Calculated properties

Formula & Symmetry & System & Theory & Remark & Result & measured \\
\hline
B2 NiHf & Pm-3m & - & DFT-PBEsol & - & E_form -0.4 eV per atom & NiHf (Cmcm): formation enthalpy = -96.6 kJ/mol (298 K, direct synthesis calorimetry) \\
C15 Co₂Nb & Fd3̄m & -1.2% [111] uniaxial strain & DFT-PBEsol & - & cell volume per atom 12 A^3/atom & unstrained Co2Nb (Fd-3m): volume = 12.95 Å³/atom (diffraction) \\
Sr2RuRhO6 & R-3 & - & CHGNet 0.3.0 (machine-learned potential) & - & cell volume per atom 13 A^3/atom & - \\
Pt₂EuC & P6₂22 & - & PBE+U & - & largest single-site spin moment (m_max) 6.700 Bohr magnetons & - \\
ordered Si₀.₅Sn₀.₅ & Pm3̄m & - & DFT-r2SCAN & - & mass per unit volume 5.764 g/cm3; mean nearest-neighbour (NN) spacing 3.017 angstrom; lattice parameter a 3.484 angstrom; shortest interatomic distance involving Sn 3.017 angstrom & - \\
WSrF₆ & C2/m & - & DFT-PBEsol & - & cell volume per atom 14 A^3/atom & - \\
Na2La2BiCl5 & I4/mmm & - & r2SCAN-L & doubtful: the gap is so narrow that the bands may be inverted & hole effective mass (harmonic mean over directions) 0.223 m_e & - \\
SmFe2C2 & I4/mmm & - & AM05+U & - & calculated E_gap 0.0 eV & - \\
Nb4Ni3 & P6/mmm & - & DFT-r2SCAN & - & K0 206 GPa & - \\
Cu₂SnBaP₂ & P3̄m1 & - & DFT-PBEsol & - & cell volume per atom 20 A^3/atom & - \\
germanium disulfide & I4̄2d & +1% (100) biaxial strain & DD-RSH-CAM & - & calculated E_gap 4.5 eV & unstrained GeS2 (phase not stated): band gap = 3.4 eV \\
inverse Heusler CoFe₂Ge & - & - & DFT (LDA) & - & E_form -0.2 eV per atom & - \\